Calculated properties

Within PBEsol, Ta3VCN3 (P3m1) is found to have a density of states within about 0.2 eV of the Fermi level of 0.422 states/eV per atom, a shear modulus (Hill average) of 223.6 GPa, a Young's modulus (Hill average) of 549.9 GPa, an elastic constant C11 of 620.1 GPa, an elastic constant C12 of 206.5 GPa and an elastic constant C13 of 144.1 GPa.
Within LDA, L12 Ni3Mn (Pm-3m) is found to have a density of states within about 0.2 eV of the Fermi level of 1.290 states/eV per atom, a spin polarisation near the Fermi level of 24.31 % and a largest spin moment on one atom of 2.781 μB. In the lab, it shows an ordered moment of 3.5 μB (for Mn, roughly).
AlCd8 (I4/mmm) was studied in PBEsol, where its density of states within about 0.2 eV of the Fermi level equals 0.326 states/eV per atom.
Within AM05, Ni2CaP4 (I4/mmm) is found to have a density of states within about 0.2 eV of the Fermi level of 0.277 states/eV per atom.
NiCoO2 (R-3m) (on the lattice of PtCoO2) was studied in r2SCAN, where its density of states within about 0.2 eV of the Fermi level equals 0.608 states/eV per atom, its mean Fermi velocity equals 1.678 10⁵ m/s, its spin polarisation near the Fermi level equals -58.11 % and its largest spin moment on one atom equals 1.066 μB.
Within PBEsol, Zn2Cu2MgSr (P-3m1) (on the lattice of SrMgAu2Zn2) is found to have a density of states within about 0.2 eV of the Fermi level of 0.435 states/eV per atom.
Hf3Te2 (I4/mmm) was studied in optB88-vdW, where its density of states within about 0.2 eV of the Fermi level equals 0.562 states/eV per atom.
Au4ScHfMg2Sr2 (C222) was studied in LDA, where its density of states within about 0.2 eV of the Fermi level equals 0.968 states/eV per atom.
Within LAK, damiaoite (In2Pt) (+2.4% biaxial strain in the (111) plane, other dimensions held) is found to have a density of states within about 0.2 eV of the Fermi level of 0.398 states/eV per atom, a mean Fermi velocity of 11.01 10⁵ m/s, an energy relative to the unstrained cell of 13.87 meV/atom and a mean in-plane stress, positive in tension of 4.168 GPa.
Zr2S (P63/mmc) (-0.75% uniaxial strain along [0001]) was studied in HSE06, where its density of states within about 0.2 eV of the Fermi level equals 0.305 states/eV per atom, its energy relative to the unstrained cell equals 0.862 meV/atom and its uniaxial stress, positive in tension equals -1.817 GPa.
Ti3NbMoSi3 (P4mm) (on the lattice of Ti3NbMoAl3) was studied in HSE12s, where its density of states within about 0.2 eV of the Fermi level equals 0.335 states/eV per atom, its spin polarisation near the Fermi level equals -9.16 % and its largest spin moment on one atom equals 0.828 μB.
WYMgBaO6 (Cm) was studied in SCAN, where its density of states within about 0.2 eV of the Fermi level equals 0.494 states/eV per atom.